With PBEsol, we obtain for CaCuHfO₄ (I4mm, no. 107) a cell volume per atom of 11.4 Å³ per atom. With MACE-MPA-0 (machine-learned potential), we obtain for Sc3GaAlN5 (R3m) an incompressibility of 212 GPa. With PBEsol, we obtain for FeRu (P4/nmm) a lattice parameter a of 2.697 Å, a c lattice constant of 13.32 Å, a density ρ of 10.76 g/cm³, an average distance from each atom to its closest neighbor of 2.494 Å, a distance from iron to the closest atom in its first coordination shell of 2.400 Å and a longest Fe–X distance (X = first-shell neighbor) of 3.114 Å. With PBEsol, we obtain for MgMnSeTe (Pm, no. 6) a cell volume per atom of 21.9 Å³ per atom. Calculations on Cu₂MgMn₃O₈ (R3̄m, no. 166) with PBE yield a net magnetic moment μ of 0.64 μB/atom. Experiment gives CuMg0.5Mn1.5O4 (alloy, spinel, Fd-3m) a saturation moment per atom of 0.546 μB (4.2 K, treated at 700 C in N2, cooled very slowly). Calculations on La₃TiBi₂O₉ (Cmmm, no. 65) with MACE-MPA-0 (machine-learned potential) yield a frequency of the lowest Γ-point optical mode (negative values denote imaginary frequencies) of -232.4 cm-1. Calculations on Ga₄AlAs₅ (I4̄m2, no. 119) with MACE-MPA-0+D3(BJ) (machine-learned potential) (remark: without LO-TO splitting) yield a maximum zone-center phonon frequency (no LO-TO splitting) of 351 cm-1. With revTPSS, we obtain for SnPbGe₂ (R3m, no. 160) (uniaxially strained by +1% along [0001]) a calculated VBM–CBM gap of 0.00 eV. With r2SCAN, we obtain for NaNbSe2 (P63/mmc) (+1.2% biaxial strain in the (0001) plane) a CBM effective mass of 0.58 m_0. Calculations on pyrite-type OsS2 (Pa-3) with PET-OMat-S (machine-learned potential) yield a cell volume per atom of 15.1 Å³ per atom. In the lab, it shows a volume of 14.79 Å³/atom (diffraction). With PET-OMat-S (machine-learned potential), we obtain for In₃AlAs₃Bi (Amm2, no. 38) a formation energy of -0.14 eV atom⁻¹. Calculations on PrNi₂Sb₂ (P4/nmm, no. 129) with PBE yield a cell volume per atom of 20.2 Å³ per atom. Calculations on NaSb (P63/mmc) with PBEsol yield a calculated VBM–CBM gap of 0.00 eV. Experiment gives NaSb (monoclinic, P21/c) a band gap of 0.8 eV (approximate). With r2SCAN, we obtain for AlSn (P-6m2) (-3% uniaxial strain along [0001]) a calculated VBM–CBM gap of 0.00 eV. Calculations on AuCu3-type ScIn₃ (Pm3̄m, no. 221) (+2% (001) biaxial strain) with LDA yield a near-Fermi-level density of states (DOS, window half-width ≈ 0.2 eV) of 0.484 states/eV per atom, a mean Fermi velocity ⟨vF⟩ of 5.904 10⁵ m/s, an E(ε) − E(0) of 6.996 meV per atom and an average in-plane stress (tensile positive) of 2.490 GPa. With SevenNet-0 (machine-learned potential), we obtain for ZrNbN₂ (Pmmn, no. 59) an E − E(Pmma ordering) of -9.381 meV per atom. Calculations on InAl₂AsSb₂ (Cm, no. 8) with PBEsol yield a formation energy of -0.17 eV atom⁻¹. Calculations on Ba₂SbTaO₆ (P4/mmm, no. 123) with LAK yield a calculated VBM–CBM gap of 0.00 eV. Calculations on Cs2CuBiF6 (P4/mmm) with SevenNet-0 (machine-learned potential) yield a formation energy of -2.23 eV atom⁻¹. Calculations on InAlO3 (Cc) (+3% uniaxial strain along [010], other dimensions held) with PBE yield an average distance from each atom to its closest neighbor of 1.849 Å, a distance from indium to the closest atom in its first coordination shell of 2.098 Å and a longest In–X distance (X = first-shell neighbor) of 2.201 Å. With PBEsol, we obtain for InGaSeTe (P3m1) a density ρ of 5.396 g/cm³, an average distance from each atom to its closest neighbor of 2.749 Å, a lattice parameter a of 4.867 Å, a c lattice constant of 5.865 Å and an In-site bond length averaged over the 4 nearest neighbours of 2.839 Å. With PBEsol, we obtain for GaAl₃O₆ (R3, no. 146) (cell parameters taken from ScAl₃O₆) a CBM effective mass of 0.35 m_0. Calculations on AlSiGeNbO8 (I-4m2) with LDA yield a cell volume per atom of 9.9 Å³ per atom. With r2SCAN, we obtain for Sc₂GaAlO₆ (P6̄m2, no. 187) ((0001)-plane biaxial strain: -3%, cell clamped out of plane) a calculated minimum direct energy gap of 4.589 eV. With PBE, we obtain for In₃Na₅O₄ (Pmm2, no. 25) a near-Fermi-level density of states (DOS, window half-width ≈ 0.4 eV) of 0.132 states/eV per atom. With MACE-MPA-0+D3(BJ) (machine-learned potential), we obtain for AsSbSeTe₂ (R3m, no. 160) (remark: without LO-TO splitting) a maximum zone-center phonon frequency (no LO-TO splitting) of 196 cm-1. With Buckingham (force field), we obtain for titanium dioxide (TiO₂) (P3₂21, no. 154) ((0001)-plane biaxial strain: +1.6%, cell clamped out of plane) (remark: without LO-TO splitting) a maximum zone-center phonon frequency (no LO-TO splitting) of 876 cm-1. In experiments on unstrained TiO2 (rutile, P42/mnm), the highest zone-centre phonon is 826 cm⁻¹ (Raman-active B2g mode). With GFN1-xTB (tight binding), we obtain for In2GaAl3P6 (Cm) a frequency of the lowest Γ-point optical mode (negative values denote imaginary frequencies) of 53.53 cm-1. With PET-OMat-S (machine-learned potential), we obtain for Al₁₃Os₄ (C2/m, no. 12) a cell volume per atom of 15.6 Å³ per atom. With HSE03, we obtain for Ca₂TiVO₆ (P4/mmm, no. 123) (remark: doubtful) a net magnetic moment μ of 0.10 μB/atom. With PBE, we obtain for ZrNb3O8 (Cmmm) (remark: without LO-TO splitting) a maximum zone-center phonon frequency (no LO-TO splitting) of 589 cm-1. With PBEsol, we obtain for YLuTa₂O₈ (P2, no. 3) a cell volume per atom of 11.8 Å³ per atom.